Simulation summary

hexagonal MoP (P6$_{3}$/mmc, No. 194), P63/mmc before relaxation by LDA (VWN) (remark: doubtful: it includes the strain energy of another functional's geometry) => E − E(WC-type) 24.90 meV per atom
orthorhombic WMnZn (Ama2, No. 40) by PET-OMat-S (machine-learned potential) => formation energy per atom 0.16 eV per atom
trigonal BeZn$_{2}$S$_{2}$Se (P3m1, No. 156) by HSE06@PBE => calculated minimum direct band gap 3.200 eV
monoclinic ordered Si$_{0.5}$Ge$_{2.5}$N$_{4}$ (Pm, No. 6), uniaxially strained by -0.75% along [001] by r2SCAN meta-GGA => calculated electronic band gap 3.05 eV
hexagonal AlBNAs (P$\bar{6}$m2, No. 187), pressurized to 1.5 GPa by PET-OMAD-S+D3(BJ) (machine-learned potential) => cell volume per atom 14.1 Å³ per atom
orthorhombic LaPdIn$_{2}$ (Cmmm, No. 65), same cell size and shape as LaNiIn$_{2}$ by DFT (PBEsol) => average DOS within approximately ±0.2 eV of the Fermi level 0.623 states/eV per atom
tetragonal CSi$_{9}$ (I$\bar{4}$m2, No. 119) by DFT (PBE) => calculated density 2.420 g cm⁻³, average nearest-neighbour interatomic distance 2.257 Å, lattice parameter a 3.710 Å, c lattice constant 26.41 Å, mean bond length between the C site and its 4 nearest neighbours 2.097 Å
trigonal W$_{2}$Mo$_{2}$SSe$_{7}$ (P3m1, No. 156), (0001) in-plane biaxial strain of -1.6% by PBE+D3(BJ) => lattice parameter a 3.211 Å, c lattice constant 25.50 Å, calculated density 8.346 g cm⁻³, average nearest-neighbour interatomic distance 2.502 Å, minimum distance from S to its nearest neighbors 2.404 Å, largest S–ligand distance in the first coordination shell 2.404 Å
hcp Cu, (0001) in-plane biaxial strain of -0.8% by DFT (PBEsol) => lowest zone-center optical phonon frequency (negative if imaginary) 109.1 cm-1
CdZn5S3Se3 (Cm) by Stillinger-Weber (force field) => modulus of rigidity (Hill average) 33.87 GPa, aggregate Young's modulus Y (VRH) 88.14 GPa
GeSiO4 (Cmmm), +1.12% shear strain between [001] and [100] by PBE+D3(BJ) => total energy per atom referenced to zero strain 0.699 meV per atom, tangential stress 2.274 GPa
gray antimony (Sb), uniaxially strained by +1.5% along [11$\bar{2}$0] by DFT (PBE) (remark: without LO-TO splitting) => highest optical phonon frequency at Γ 143 cm-1 [experimental value: Sb (R-3m): highest zone-centre phonon 150 cm⁻¹ (at room temperature, by Raman spectroscopy, on crystalline antimony of 99.999% purity)]
monoclinic Ga$_{2}$Al$_{2}$PSb$_{3}$ (Pm, No. 6), (001) in-plane biaxial strain of +1.5% by DFT (PBEsol) => lattice parameter a 7.035 Å, length of lattice vector b 4.274 Å, c lattice constant 7.226 Å, calculated density 4.506 g cm⁻³, average nearest-neighbour interatomic distance 2.533 Å, minimum distance from Ga to its nearest neighbors 2.400 Å
SnGeSi4N8 (Pm), +2.4% uniaxial strain along [100] by GFN1-xTB (tight binding) => electron effective mass 1.41 m₀
TiNbC2 (P4/mmm) by optB88-vdW => average DOS within approximately ±0.2 eV of the Fermi level 0.322 states/eV per atom, mean magnitude of the group velocity on the Fermi surface 6.336 10⁵ m/s
Mo3WSi8 (Immm), +1.5% biaxial strain in the (010) plane by DFT (PBE) => cell volume per atom 14.0 Å³ per atom
cubic Fe (Fm$\bar{3}$m, No. 225) by DFT (PBEsol) => calculated density 9.384 g cm⁻³, average nearest-neighbour interatomic distance 2.409 Å, lattice parameter a 3.406 Å, mean bond length between the Fe site and its 12 nearest neighbours 2.409 Å [experimental value: a = 3.59 Å (γ, fcc); Fe (cubic): density 7874 kg/m³ (298 K)]
Bi3TeSe2 (P-3m1), -3% biaxial strain in the (0001) plane by GFN1-xTB (tight binding) => total energy per atom referenced to zero strain 9.985 meV per atom, mean in-plane normal stress in the tension-positive convention -1.932 GPa
alpha-MgCl$_{2}$ (R$\bar{3}$m, No. 166), +2.4% biaxial (0001) strain at constant perpendicular cell length by PBE+D2 (remark: without LO-TO splitting) => highest optical phonon frequency at Γ 320 cm-1
orthorhombic K$_{2}$NaGaP$_{2}$ (Ibam, No. 72) by PBE+D4 => calculated electronic band gap 1.39 eV
double perovskite Cs$_{2}$NaInCl$_{6}$ by GW (G0W0@PBE) => calculated electronic band gap 5.74 eV [experimental value: optical gap 4.9 eV (powder, UV-vis absorption)]
Bi2Te3, sheet by PBE0@PBE => calculated electronic band gap 2.03 eV
tetragonal YTaO$_{4}$ (I$\bar{4}$m2, No. 119) by MACE-MPA-0+D3(BJ) (machine-learned potential) (remark: doubtful: the cell is unstable against strain in DFT) => bulk elastic modulus 162 GPa
monoclinic ordered PdTe$_{0.5}$Se$_{1.5}$ (P2$_{1}$, No. 4), uniaxially strained by +0.5% along [001] by DFT (PBEsol) => average DOS within approximately ±0.4 eV of the Fermi level 0.562 states/eV per atom, total energy per atom referenced to zero strain 0.082 meV per atom, uniaxial tensile stress (negative in compression) 0.288 GPa